- perovskite neodymium scandium oxide: HSEsol incompressibility 185 GPa
- beta-silver monoiodide (space group P63mc): PBE+D3 incompressibility 31 GPa [experimental value: bulk modulus = 24 GPa (β)]
- AlB2-type ScB2 (space group P6/mmm): MS2 incompressibility 200 GPa [experimental value: bulk modulus = 196 GPa (powder, high-pressure X-ray diffraction)]
- zinc-blende copper monoiodide: PBEsol, Reuss's bound at 300 K, on the crystal relaxed again in that incompressibility 46 GPa [experimental value: bulk modulus = 35.5 GPa]